{"compound": "ilmenite-type magnesium metagermanate", "space_group": "R-3", "system": "-3% (10-10) biaxial strain", "method": "HSE", "calculated E_gap [eV]": 6.27, "observed": "unstrained MgGeO3 (Pbca): optical gap 5.68 eV (polycrystal, 295 K, diffuse reflectance)"}